DFT results

| Crystal | Symmetry | System | measured | Method | Remark | Result |
|---|---|---|---|---|---|---|
| Mn₂NiZn | Fm3̄m, #225 | - | - | r²SCAN | - | volume 13.2 Å³ per atom |
| Be₄As₂S (011̄2) | P3m1, #156 | - | - | r2SCAN+rVV10 | - | surface energy 0.78 J/m² |
| GeNbO | I4/mmm, #139 | - | - | r²SCAN | - | volume 13.4 Å³ per atom |
| niobyl phosphate (NbO(PO₄)) | C2/m, #12 | - | NbO(PO4) (P4/n): volume 11.97 Å³/atom (298 K, diffraction) | r²SCAN | - | volume 13.3 Å³ per atom |
| Ti₂GeO₆ | Ibam, #72 | - | - | HSE06 | - | calculated band gap 5.67 eV |
| BaNi₂TiO₆ | C2/m, #12 | - | - | r2SCAN+U | - | energy of formation -2.18 eV per atom |
| Lu₂HgSiO₆ | P4₂/nnm, #134 | - | - | r2SCAN+rVV10 | - | energy of formation -2.73 eV per atom |
| Pd₁₃S₂ (2 1 1) | P1̄, #2 | - | - | r²SCAN | - | work function 5.16 eV |
| LiTiO₂ | Imma, #74 | - | - | r²SCAN | - | bulk modulus 175 GPa |
| La₄Fe₆O₁₅ | Cm, #8 | - | - | r²SCAN | - | density 5.54 g/cm³; energy above competing phases 64 meV/atom |
| CsAgFeCrV2O9 | P21/m | - | - | r²SCAN | - | bulk modulus 52 GPa |
| FeAl₂B₂ | P4/mbm, #127 | dilute Co solute | - | GGA-PBEsol | - | heat of solution of Co on Fe's site -1.21 eV; heat of solution of Co on Fe's site at saturation 0.15 eV; change of volume by one atom of Co on Fe's site 0.1 Å³ |
| GeTeSe₄ | C2/m, #12 | - | - | r2SCAN+rVV10 | - | volume 27.6 Å³ per atom |
| Ni₂CoS₆ | Pbca, #61 | temperature: 300 | - | r²SCAN | without scattering by electrons or spins; metallic, and in good metals electrons carry most of the heat; the lattice part leaves out scattering by electrons, so may be too high | lattice thermal conductivity in its best direction at 300 K by the Boltzmann equation in r2SCAN 9.67 W/(m K); mean lattice thermal conductivity with one isotope of each element at 300 K by the Boltzmann equation in r2SCAN 9.23 W/(m K); lattice thermal conductivity along a at 300 K by the Boltzmann equation in r2SCAN 7.74 W/(m K); lattice thermal conductivity along b at 300 K by the Boltzmann equation in r2SCAN 9.67 W/(m K); lattice thermal conductivity along c at 300 K by the Boltzmann equation in r2SCAN 9.62 W/(m K) |
| ordered Ba₀.₂₅Sr₀.₇₅AgBi (2 0 1) | C2/m, #12 | - | - | r2SCAN+rVV10 | - | surface energy 0.75 J/m² |
| SrLa₂CuO₅ | C2/m, #12 | - | - | r²SCAN | - | calculated least direct gap 1.17 eV |